DFT results

We ran PET-OMAD-S (machine-learned potential) on Ti3V3GaGe [No. 146] (remark: without LO-TO splitting) and found that its maximum zone-center phonon frequency (no LO-TO splitting) is 270 cm-1. We ran MACE-MPA-0 (machine-learned potential) on Ni2AlSb [No. 99] (remark: without LO-TO splitting) and found that its maximum zone-center phonon frequency (no LO-TO splitting) is 281 cm-1. We ran DFT-PBE on NiCuAl2 [No. 123] (+4.5% biaxial strain in the (001) plane) (remark: without LO-TO splitting) and found that its maximum zone-center phonon frequency (no LO-TO splitting) is 377 cm-1. We ran MACE-MPA-0 (machine-learned potential) on Pb2HfSnO6 [No. 160] (remark: without LO-TO splitting) and found that its maximum zone-center phonon frequency (no LO-TO splitting) is 731 cm-1. We ran optB88-vdW on rock-salt VC [Fm-3m] (at 15 GPa) (remark: without LO-TO splitting) and found that its maximum zone-center phonon frequency (no LO-TO splitting) is 581 cm-1. We ran DFT-PBEsol on alpha-germanium telluride [No. 160] (remark: without LO-TO splitting) and found that its maximum zone-center phonon frequency (no LO-TO splitting) is 119 cm-1. Measurements on GeTe (R3m) find a highest zone-centre phonon of 127 cm⁻¹ (rhombohedral ferroelectric, Raman scattering). When NaYAsBr [No. 160] (at 8 GPa) is calculated with PET-OMAD-S (machine-learned potential) (remark: without LO-TO splitting), the maximum zone-center phonon frequency (no LO-TO splitting) is 238 cm-1. When NiRu [No. 123] is calculated with DFT-PBE (remark: without LO-TO splitting), the maximum zone-center phonon frequency (no LO-TO splitting) is 238 cm-1.